DFT results

crystal, space group, system, expt., method, remark, result
Ni₂CuSn, "Amm2, #38", in the Ni₂AgSn lattice, -, r²SCAN, -, mean distance to the nearest neighbour 2.615 Å; mean distance from the Cu site to its 12 nearest neighbours 2.742 Å
Ru₄NiCu₃Al₈, "Amm2, #38", "under biaxial strain of +1% in the (010) plane, other dimensions fixed", -, r²SCAN, -, mean distance to the nearest neighbour 2.552 Å; shortest distance from Ru to its first shell of neighbours 2.527 Å; longest distance from Ru to its first shell of neighbours 3.080 Å
Cs₃AuGe₄, "Pmmn, #59", "-1.5% [010] uniaxial strain, lateral dimensions fixed", -, r²SCAN, -, mean distance to the nearest neighbour 2.958 Å; shortest distance from Ge to its first shell of neighbours 2.543 Å; longest distance from Ge to its first shell of neighbours 2.741 Å
SnMo₃SSe₇, "Pm, #6", in the VMo₃SSe₇ lattice, -, r²SCAN+D3(BJ), -, mean distance to the nearest neighbour 2.500 Å; mean distance from the Sn site to its 6 nearest neighbours 2.643 Å
Rb₂SrSn₂S₄, "C2/m, #12", "under biaxial strain of +2% in the (001) plane, other dimensions fixed", -, HSE, -, mean distance to the nearest neighbour 2.772 Å; shortest distance from S to its first shell of neighbours 2.499 Å; longest distance from S to its first shell of neighbours 3.334 Å
BaCdAsF, "P4/nmm, #129", in the BaCdSbF lattice, -, r²SCAN, -, mean distance to the nearest neighbour 2.785 Å; mean distance from the As site to its 4 nearest neighbours 2.845 Å
Co₄AsP₃Se₄, "Cm, #8", in the Co₄AsP₃S₄ lattice, -, r²SCAN, -, mean distance to the nearest neighbour 2.209 Å; mean distance from the Se site to its 4 nearest neighbours 2.293 Å
Bi₂CN₂O₂, "P3̄m1, #164", "under biaxial strain of +2.4% in the (101̄0) plane, other dimensions fixed", -, HSE, -, mean distance to the nearest neighbour 1.841 Å; shortest distance from N to its first shell of neighbours 1.231 Å; longest distance from N to its first shell of neighbours 1.231 Å
Ta₂SnSi₃C₆, "P1, #1", in the Ge₂SnSi₃C₆ lattice, -, r²SCAN, -, mean distance to the nearest neighbour 1.760 Å; mean distance from the Ta site to its 3 nearest neighbours 2.109 Å
HfAgSi₂, "P4/nmm, #129", in the HfCuSi₂ lattice, -, r²SCAN, -, mean distance to the nearest neighbour 2.618 Å; mean distance from the Ag site to its 8 nearest neighbours 2.611 Å
Co3Ti2S2, R-3m, on the lattice of Co3Sn2S2, -, GGA-PBEsol, -, mean distance to the nearest neighbour 2.317 Å; mean distance from the Ti site to its first shell of neighbours 2.664 Å
wurtzite-stannite copper cadmium germanium sulfide, -, "+1.6% [001] uniaxial strain, lateral dimensions fixed", -, HSE, -, mean distance to the nearest neighbour 2.300 Å; shortest distance from S to its first shell of neighbours 2.235 Å; longest distance from S to its first shell of neighbours 2.572 Å
HfZr₃NbN₅, "Imm2, #44", shear strain of +6.75% between the [001] and [010] directions, -, r²SCAN, -, mean distance to the nearest neighbour 2.250 Å; shortest distance from Zr to its first shell of neighbours 2.263 Å; longest distance from Zr to its first shell of neighbours 2.318 Å
HfTiS₂Se₂, "P2/m, #10", in the HfZrS₂Se₂ lattice, -, r²SCAN+D3(BJ), -, mean distance to the nearest neighbour 2.526 Å; mean distance from the Ti site to its 6 nearest neighbours 2.553 Å
Hf₂MnOs₃, "R3̄m, #166", in the Hf₂MnFe₃ lattice, -, r²SCAN, -, mean distance to the nearest neighbour 2.620 Å; mean distance from the Os site to its 6 nearest neighbours 2.484 Å
LuZrSi₂, "Amm2, #38", in the YLuSi₂ lattice, -, r²SCAN, -, mean distance to the nearest neighbour 2.706 Å; mean distance from the Zr site to its 7 nearest neighbours 2.955 Å
In₂BrI, -, nanosheet, -, r²SCAN, -, mean distance to the nearest neighbour 3.049 Å; height between the outermost atoms 6.258 Å; lattice constant a 4.265 Å; mean distance from the In site to its 7 nearest neighbours 3.472 Å
HfZrSe₂Te₂, "P3̄m1, #164", "under biaxial strain of +1% in the (0001) plane, other dimensions fixed", -, r²SCAN+D3(BJ), -, mean distance to the nearest neighbour 2.755 Å; shortest distance from Te to its first shell of neighbours 2.890 Å; longest distance from Te to its first shell of neighbours 2.916 Å
Rb₂InBiBr₆, "Fm3̄m, #225", in the Rb₂InBiI₆ lattice, -, HSE, -, mean distance to the nearest neighbour 3.265 Å; mean distance from the Br site to its 2 nearest neighbours 3.149 Å
Hf2O, P-3m1, -, -, r²SCAN, doubtful: two programs disagree under PBEsol, mean distance to the nearest neighbour 2.298 Å; lattice constant c 5.135 Å; mean distance from the Hf site to its 3 nearest neighbours 2.298 Å
WAu₂Ni₂, "C2/m, #12", in the WPt₂Ni₂ lattice, -, r²SCAN, -, mean distance to the nearest neighbour 2.559 Å; mean distance from the Au site to its 12 nearest neighbours 2.687 Å
FeB-type hafnium monosilicide, -, -, "a = 6.889, b = 3.772, c = 5.223 Å (diffraction, on the paper's own axes)", GGA-PBEsol, -, mean distance to the nearest neighbour 2.568 Å; lattice constant a 6.824 Å; lattice constant b 3.760 Å; lattice constant c 5.199 Å; mean distance from the Hf site to its 7 nearest neighbours 2.732 Å
Fe₃Au₅, "P2/m, #10", in the Fe₃Ir₅ lattice, -, GGA-PBEsol, doubtful, mean distance to the nearest neighbour 2.564 Å; mean distance from the Au site to its 12 nearest neighbours 2.644 Å
nickel titanium oxide, "R32, #155", "under biaxial strain of -4.5% in the (0001) plane, other dimensions fixed", -, r²SCAN, not the ground state, mean distance to the nearest neighbour 1.899 Å; shortest distance from O to its first shell of neighbours 1.883 Å; longest distance from O to its first shell of neighbours 2.059 Å